First-principles data

Ta2NbAl2, (100) film, around 14 Å in thickness, indices relative to the ordered structure's axes, outermost Al exchanged for Ga; r²SCAN; near-Fermi-level density of states (DOS, window half-width ≈ 0.2 eV): 0.569 states/eV per atom
LaPd2O4 in I41/a, No. 88, neutral V_Pd, 28-site supercell; HSE; near-Fermi-level density of states (DOS, window half-width ≈ 0.4 eV): 0.396 states/eV per atom
BaN6 in P21/m, No. 11; HSE; lattice parameter a: 5.476 Å; lattice constant b: 4.403 Å; c-axis lattice parameter: 9.701 Å [expt.: a = 5.448, b = 4.399, c = 9.613 Å (single crystal, single-crystal X-ray diffraction, on the paper's own axes)]
HBiSe2O6, neutral V_O (site 5 of 6) in a sheet, 30-atom cell, chemical potentials of the pure elements; HSE; formation energy E_f: 2.26 eV
Hf2Ta2Se7Te in Pm, No. 6, neutral V_Se (site 3 of 7), 24-atom cell, chemical potentials of the pure elements; optB88-vdW (remark: doubtful: it includes the strain energy of another functional's geometry); formation energy E_f: 2.53 eV
SnGe2Si5 in P-42m, No. 111, neutral Ge_Si (next to 4 Si), 32-atom cell, chemical potentials of the pure elements; SevenNet-l3i5 (machine-learned potential); formation energy E_f: 0.04 eV
Li4Ca3Si2N6 in C2/m, No. 12, neutral V_Ca (12-fold site), 30-site supercell; DSH; computed largest Eg near the Fermi energy: 2.586 eV; total spin magnetic moment of the cell: 2 μ_B; maximum atom-resolved spin moment: 0.297 μ_B
K3OBr in P4/mbm, (100) surface, 18.2 Å film; r²SCAN; valence band maximum below the vacuum level: 1.52 eV
Rb2PdI2Br4 in I4/mmm, No. 139, Te_Br, 1 out of 16; r²SCAN (remark: doubtful); energy of substitution: 1.43 eV
NiAgS4 in P2/c, neutral S-on-Ni antisite, 24-atom cell; LDA; near-Fermi-level density of states (DOS, window half-width ≈ 0.4 eV): 0.520 states/eV per atom
HfTi4C2N3 in C2/m, No. 12, neutral V_N (next to 1 Hf and 5 Ti), 30-site supercell; GGA-PBEsol; near-Fermi-level density of states (DOS, window half-width ≈ 0.4 eV): 0.328 states/eV per atom
CuBC4N4 in P-43m, No. 215, Ti_Cu, 1 out of 4; r²SCAN; lattice parameter a: 5.420 Å; mean distance between the dopant and its 4 nearest neighbours: 2.030 Å; atomic volume change ΔΩ/Ω0: 1.950 %